DFT results

Compound & Symmetry & System & Theory & Result & experimental value \\
\hline
B2 PdIn & - & +1.6% axial strain along [110] at fixed cross-section & WC & electronic density of states near the Fermi level (within about 0.2 eV) 0.377 states/eV per atom; mean Fermi speed 9.382 10⁵ m/s & - \\
Cu$_2$SnBr$_6$ & R$\bar{3}$ & under an applied pressure of 2 GPa & rVV10 & calculated energy gap 0.00 eV & - \\
CdSnPAs & Cc & - & SevenNet-0 (machine-learned potential) & Debye temperature from elastic constants 189.8 K & - \\
Ca$_2$HfZrSb$_4$ & P2/m & - & PBEsol & mean atomic volume 27.0 Å3/atom & - \\
ordered AlAs$_{0.75}$Sb$_{0.25}$ & Pmm2 & - & PET-OMAD-S (machine-learned potential) & enthalpy of formation -0.34 eV per atom & - \\
Mo & Im-3m & - & r²SCAN & resistivity ρ at 300 K 5.4 μΩ-cm & resistivity 5 μΩ cm (bcc, 298 K) \\
alpha-cristobalite GeO2 & P41212 & +0.75% uniaxial strain along [100] & r²SCAN & lowest ω$_{opt}$(Γ) (< 0 if imaginary) 70.65 1/cm; one-third of the trace of the high-frequency dielectric tensor 2.767; directionally averaged long-wavelength refractive index 1.663 & unstrained GeO2 (P42/mnm): electronic permittivity 4.1 (in the basal plane); unstrained GeO2 (phase not stated): refractive index 1.708 (at 589 nm, cation coordination 4, mean if anisotropic) \\
weberite-type La$_3$TaO$_7$ & - & +0.5% uniaxial deformation along [100] & PBEsol & mean atomic volume 14.7 Å3/atom & - \\